Simulation summary

Compound	Symmetry	Case	Functional	Remark	Result	experimental value
Ga2Se2Te	R-3m	+1% biaxial strain in the (0001) plane	r²SCAN+rVV10	-	average volume per atom 23.9 A^3/atom	unstrained Ga2Se2Te (I41md): volume 28.26 Å³/atom (diffraction)
V5Ge	Cmmm	-	DFT (PBEsol)	-	wavenumber of the lowest-lying optical phonon at the Brillouin zone centre (negative if imaginary) 124.0 cm-1	-
Ga2Tl2S3Se	R3m	-	DFT (r2SCAN)	doubtful: it includes the strain energy of another functional's geometry	E_form -0.45 eV per atom	-
MgLiTeI	P3m1	-	DFT (r2SCAN)	-	calculated E_g^dir 3.447 eV	-
Al6P2AsSb3	P3m1	-1.5% biaxial strain in the (11-20) plane	DFT (PBEsol)	without LO-TO splitting	highest-frequency Γ mode without LO–TO splitting 434 cm-1	-
ordered InAs0.4Sb0.6	Imm2	-	DFT (r2SCAN)	-	length of lattice vector a 4.511 Å; lattice parameter b 22.54 Å; unit cell dimension c 6.373 Å; density 5.582 g/cm3; mean nearest-neighbour (NN) spacing 2.709 Å	-
MgBaO2	P4/nmm	at 16 GPa	MACE-MPA-0 (machine-learned potential)	-	average volume per atom 13.7 A^3/atom	-
Zn2HgMgSe4	P-4m2	-4.5% biaxial strain in the (001) plane, other dimensions held	DFT (r2SCAN)	-	elastic strain energy 42.82 meV/atom; average in-plane normal stress (+ tensile, − compressive) -6.672 GPa	-
GaIn3Te2SeS	Cm	+4.5% shear strain between [001] and [010]	HSE06+D3(BJ)	without LO-TO splitting	highest-frequency Γ mode without LO–TO splitting 296 cm-1	-
ZnPbMgSe3	P3m1	on the lattice of MgHgZnSe3	DFT (PBEsol)	without LO-TO splitting	highest-frequency Γ mode without LO–TO splitting 320 cm-1	-
Mn7Pd	Fm-3m	-3% biaxial strain in the (001) plane	DFT (PBEsol)	doubtful; without LO-TO splitting	highest-frequency Γ mode without LO–TO splitting 341 cm-1	-
MoV3Ta2	R-3m	-	DFT (PBEsol)	-	D(E) averaged from about 0.2 eV below to about 0.2 eV above E_F 0.594 states/eV per atom; arithmetic mean of the Voigt and Reuss shear moduli 81.57 GPa; Hill-averaged Young's modulus 218.3 GPa; elastic constant C11 324.9 GPa; elastic constant C12 169.9 GPa; elastic constant C13 172.3 GPa	-
Zn3CdTeSSe2	Amm2	-	DFT-LDA	doubtful: it includes the strain energy of another functional's geometry	E_form -0.52 eV per atom	-
AlB4P4Sb	Imm2	-	DFT (PBEsol)	without LO-TO splitting	highest-frequency Γ mode without LO–TO splitting 718 cm-1	-
beta-Ga2O3	C2/m	-2% biaxial strain in the (001) plane	r²SCAN+D3(BJ)-ATM	-	average electronic part of the relative permittivity 3.757; orientationally averaged refractive index in the long-wavelength limit 1.938	unstrained Ga2O3 (β, C2/m): electronic permittivity 3.57, refractive index 1.9 (approximate, near infrared)
MoGa2Al	I4/mmm	-	DFT (r2SCAN)	-	D(E) averaged from about 0.2 eV below to about 0.2 eV above E_F 0.738 states/eV per atom; mean carrier speed at the Fermi energy 3.495 10⁵ m/s; intraband plasma frequency ω_p (isotropic average) 4.551 eV; ab-plane unscreened plasma frequency 4.003 eV; Drude plasma energy ħω_p along the c axis 5.486 eV; directionally averaged resistivity–mean free path product 10.26 10⁻¹⁶ Ω m²	-
ZnCu2SiS2Se2	Fmm2	at 4 GPa	DFT (PBEsol)	-	wavenumber of the lowest-lying optical phonon at the Brillouin zone centre (negative if imaginary) 62.50 cm-1	-
L12 CuPt3	-	-	rSCAN	-	D(E) averaged from about 0.2 eV below to about 0.2 eV above E_F 0.848 states/eV per atom; energy per atom referenced to the Cmmm structure 6.19 meV/atom	-
MnP-type WP	Pnma	+1% biaxial strain in the (010) plane	hybrid DFT (HSE06)	-	average volume per atom 14.5 A^3/atom	unstrained WP (Pnma): volume 14.39 Å³/atom (diffraction)
KYS2	R-3m	+2% biaxial strain in the (11-20) plane, other dimensions held	DFT (PBEsol)	-	wavenumber of the lowest-lying optical phonon at the Brillouin zone centre (negative if imaginary) 92.14 cm-1; average electronic part of the relative permittivity 4.901; orientationally averaged refractive index in the long-wavelength limit 2.214	-
Hg2Cd4Se2Te3S	C2	-	hybrid DFT (HSE06)	-	average volume per atom 31.5 A^3/atom	-
PtPdS2	I4122	-	DFT (PBEsol)	-	E_form -0.43 eV per atom	-
SnPd5	C2/m	-	hybrid DFT (HSE06)	-	D(E) averaged from about 0.2 eV below to about 0.2 eV above E_F 0.334 states/eV per atom	-
Al2CuAg	P63mc	on the lattice of IrCuAl2	LDA (VWN)	-	D(E) averaged from about 0.2 eV below to about 0.2 eV above E_F 0.231 states/eV per atom	-
LuOH	R-3m	-	MACE-MPA-0 (machine-learned potential)	-	wavenumber of the lowest-lying optical phonon at the Brillouin zone centre (negative if imaginary) 97.77 cm-1	-
Pb2Mg2SeTe3	P-4m2	-	DFT-LDA	-	E_form -0.45 eV per atom	-
rock-salt silver monochloride	Fm-3m	-1.6% uniaxial strain along [111]	hybrid DFT (HSE06)	doubtful: the pseudopotential, basis or grid may have caused an error	calculated VBM–CBM gap 1.75 eV	unstrained AgCl (Fm-3m): band gap 3.2 eV (298 K)
Sc2AsS	P63/mmc	-	hybrid DFT (HSE06)	-	calculated VBM–CBM gap 0.00 eV	-
Sn2ZnMgP3Sb	P1	-	hybrid DFT (HSE06)	-	average volume per atom 25.9 A^3/atom	-
ilmenite-type MgSnO3	R-3	-	mTASK	-	calculated VBM–CBM gap 4.88 eV	MgSnO3 (phase not stated): optical gap 3.38 eV (film, direct allowed, spray-deposited from 1:1 Mg:Sn solution, annealed at 500 C, Tauc plot)
ordered Ta0.5Nb0.5Cr2	F-43m	-	DFT (r2SCAN)	without LO-TO splitting	highest-frequency Γ mode without LO–TO splitting 412 cm-1	-
AlIn2N3	Fmm2	-	PET-OMAD-S (machine-learned potential)	-	E_form -0.19 eV per atom	-